MACE-MPA-0 (machine-learned potential) run on cobalt nickel indium antimonide CoNiInSb (Pmma, orthorhombic), biaxial ε∥ = -1.5%, (100) plane finished: volume = 17.2 Å3/atom
DFT (PBEsol) run on Pb3Hg3S2Te4 (P4mm, tetragonal) finished: volume = 28.5 Å3/atom
BEEF-vdW run on PdAgCuS4 (Imma) finished: volume = 19.6 Å3/atom
DFT (PBEsol) run on barium gold hafnium selenide BaAu2HfSe4 (I222, orthorhombic) finished: volume = 27.4 Å3/atom
MACE-MPA-0 (machine-learned potential) run on SrO2 (strontium peroxide) (I4/mmm, tetragonal), ε_[100] = -2%, uniaxial finished: volume = 14.6 Å3/atom [experiment: unstrained SrO2 (I4/mmm): volume 13.76 Å³/atom (diffraction)]
r2SCAN meta-GGA run on CuW3 (Immm) finished: volume = 15.1 Å3/atom
r2SCAN meta-GGA run on intermetallic Ta8Nb3 (C2/m, monoclinic), biaxial ε∥ = -3%, (001) plane finished: volume = 17.6 Å3/atom
DFT (PBEsol) run on intermetallic WAu4 (I4/m, tetragonal) finished: volume = 16.6 Å3/atom
SOGGA run on Mn2Co3Ga (P-3m1) finished: volume = 11.0 Å3/atom
HSE06 hybrid DFT run on Au4Ag2Bi3 (C2/m) finished: volume = 22.2 Å3/atom
r2SCAN meta-GGA run on Hg3Zn3Se4Te2 (P3m1) finished: volume = 28.0 Å3/atom
r2SCAN meta-GGA run on Sc2As2Se3Te3 (Pm, monoclinic), at 4 gigapascals finished: volume = 24.4 Å3/atom